rhombohedral Bi2Se3: calculated and measured properties

Electronic dielectric constant
- measured: 29 (single crystal, in the basal plane, infrared optics)
- measured: 25.6 (in the basal plane, infrared reflectivity)
- calculated, r2SCAN+rVV10 shifted to the HSE06 gap: 16.5
- calculated, r2SCAN+rVV10 and r2SCAN: 15.8
- calculated, r²SCAN: 15.26
- calculated, r2SCAN and r2SCAN+rVV10: 15.8

Density
- measured: 7.51 g/cm³ (298 K)
- measured: 7.66 g/cm³
- measured: 7.27 g/cm³ (solid at its melting point)
- calculated, r²SCAN: 7.18 g/cm³
- calculated, r2SCAN+D4: 7.41 g/cm³
- calculated, GGA-PBEsol: 7.69 g/cm³
- calculated, SCAN: 7.31 g/cm³
- calculated, vdW-DF3-opt2: 7.54 g/cm³
- calculated, GGA-PBE: 6.77 g/cm³
- calculated, rev-vdW-DF2: 7.47 g/cm³
- calculated, HSE06+D3: 7.471 g/cm³
- calculated, optB86b-vdW: 7.5 g/cm³
- calculated, r2SCAN+D3: 7.48 g/cm³
- calculated, r2SCAN+D3(BJ): 7.5 g/cm³
- calculated, PBE+D3(BJ): 7.719 g/cm³
- calculated, r2SCAN+rVV10: 7.48 g/cm³

Grüneisen parameter at 300 K
- measured: 1.4
- calculated, r2SCAN+rVV10: 0.94